BiBr$_{3}$ (bismuth(III) bromide) (P4$_{2}$/m) was studied in r²SCAN+D4, where its calculated direct gap E$_{g}$^dir equals 1.70 eV.
Within r²SCAN, RbGaZrF$_{6}$ (Cmcm) is found to have a calculated direct gap E$_{g}$^dir of 4.91 eV.
LiScZr$_{2}$S$_{6}$ (P$\bar{3}$1m) was studied in HSE, where its calculated direct gap E$_{g}$^dir equals 2.57 eV.
Within PBE0, cubic SrHfO3 (Pm-3m) is found to have a calculated direct gap E$_{g}$^dir of 6.39 eV, a ρ of 7.46 g/cm3 and an energy relative to competing phases of 40 meV atom⁻¹. When SrHfO3 (Pnma) is measured, the band gap is 6.1 eV (film, spectroscopic ellipsometry). When SrHfO3 (perovskite) is measured, the density is 7.74 g/cm³ (from unit-cell volume).
Within HSE, Cs$_{2}$In$_{3}$Br$_{9}$ (P321) is found to have a calculated direct gap E$_{g}$^dir of 2.09 eV.
NaAlTe2 (Pna21) was studied in HSEsol, where its calculated direct gap E$_{g}$^dir equals 3.23 eV, its calculated band gap with SOC equals 2.95 eV, its ρ equals 3.77 g/cm3 and its energy relative to competing phases equals 21 meV atom⁻¹.
PdCl$_{2}$ (palladous chloride) (C2/m) was studied in r²SCAN+rVV10, where its calculated direct gap E$_{g}$^dir equals 1.21 eV.
Cr$_{3}$Ga (R$\bar{3}$m) was studied in r²SCAN+rVV10, where its calculated direct gap E$_{g}$^dir equals 0.54 eV.